Computed values

BLiO2 (space group #33) by PBE0 => calculated bandgap 10.81 eV [experiment: BLiO2 (P21/c): optical gap = 7.56 eV (vacuum-UV transmission cutoff)]
Bi2CaO4 (space group #12) by DFT-HSE06 => calculated bandgap 2.87 eV
Ac2O2Se (space group #62) by r2SCAN+rVV10 => calculated bandgap 2.91 eV
BiO5Sc2 (space group #9) by r2SCAN+rVV10 => calculated bandgap 1.27 eV
AuCoO2 (space group #166) by DFT-HSE06 => calculated bandgap 1.42 eV
Au4ZrO4 (space group C2/c) by DFT-r2SCAN => calculated bandgap 1.10 eV
AgMoO5Sc (space group #64) by DFT-r2SCAN => calculated bandgap 2.32 eV
As4PaThY (space group #24) by DFT-HSE06 => calculated bandgap 0.13 eV
Cu8Fe4O21Sc4Ti2 (space group #1) by r2SCAN+U => calculated bandgap 0.84 eV
Cs2Si4Sr (space group #146) by DFT-HSE06 => calculated bandgap 2.13 eV
CdCuO2 (space group #88) by DFT-r2SCAN => calculated bandgap 0.70 eV
La2Mn3Ni4Ga3 (space group P6/mmm) by DFT-r2SCAN => calculated bandgap 0.00 eV
Gd2TiO5 (space group Pnma) by DFT-HSE06 => calculated bandgap 5.14 eV
Cd3Na2S6 (space group #115) by QSGW => calculated bandgap 2.31 eV
NiSe6SnY2 (space group #1) by r2SCAN+rVV10 => calculated bandgap 0.00 eV
Lu3MgN5Zr (space group #8) by DFT-HSE06 => calculated bandgap 1.22 eV
ordered MnSe0.5S0.5 (space group #51) by DFT-HSE06 => calculated bandgap 2.77 eV
BrCl3Re (space group #61) by DFT-HSE06 => calculated bandgap 2.33 eV
AgSbO2(OH)2 (space group P21/c) by DFT-HSE06 => calculated bandgap 2.36 eV
delafossite CuGaO2 (space group #166) by DFT-HSE06 => calculated bandgap 2.50 eV [experiment: band gap = 2.55 eV (powder, optical absorption)]
alpha-KNO3 by DFT-HSE06 => calculated bandgap 4.96 eV
GaLa2P (space group #63) by r2SCANh => calculated bandgap 0.00 eV
HgMg2O3 (space group #194) by r2SCAN+rVV10 => calculated bandgap 2.08 eV
Ca2MgMn2O2N2 (space group I4/mmm) by DFT-r2SCAN => calculated bandgap 1.14 eV
YBiCo2Se5 (space group P21/m) by r2SCAN+rVV10 => calculated bandgap 0.00 eV
ordered In0.5Al0.5S (space group #156) by G0W0 with spin-orbit coupling => calculated bandgap 2.01 eV
FeTe2Tl (space group #43) by r2SCAN+rVV10 => calculated bandgap 0.54 eV [experiment: FeTe2Tl (phase not stated): band gap = 0.42 eV (electrical conductivity vs temperature)]
BeSiN2 (space group R-3m) by DFT-HSE06 => calculated bandgap 5.49 eV
MgNb2O4 (space group #58) by DFT-HSE06 => calculated bandgap 2.17 eV
MoN4Sc2 (space group #227) by DFT-r2SCAN => calculated bandgap 0.98 eV
MoTe (space group Cmcm) by r2SCAN+rVV10 => calculated bandgap 0.00 eV
Co2MnO6Si (space group #2) by r2SCAN+U => calculated bandgap 1.06 eV